First-principles data

[GGA-PBEsol] hexagonal IrLi (space group P-6m2, #187): volume = 13.1 Å³ per atom [experiment: volume 13.36 Å³/atom (diffraction)]
[SevenNet-l3i5 (machine-learned potential)] monoclinic AlGa2Sc3N6 (space group Cm, #8), +0.8% (100) biaxial strain: volume = 12.7 Å³ per atom
[PET-OMat-S (machine-learned potential)] cubic Zn2Ta (space group Fd-3m, #227): volume = 15.0 Å³ per atom
[MACE-MPA-0 (machine-learned potential)] rock-salt chromium nitride (remark: not the ground state): volume = 8.7 Å³ per atom [experiment: volume 8.92 Å³/atom (diffraction)]
[GFN1-xTB (tight binding)] Al5InGa2P2As6 (space group Pm): volume = 22.4 Å³ per atom
[r²SCAN] L10 NiFe: volume = 11.2 Å³ per atom [experiment: volume 11.49 Å³/atom (diffraction)]
[SevenNet-0 (machine-learned potential)] Pb2OF5 (space group C2/m): volume = 17.0 Å³ per atom
[r²SCAN] rhombohedral ordered InP0.2As0.8 (space group R3m, #160): volume = 27.9 Å³ per atom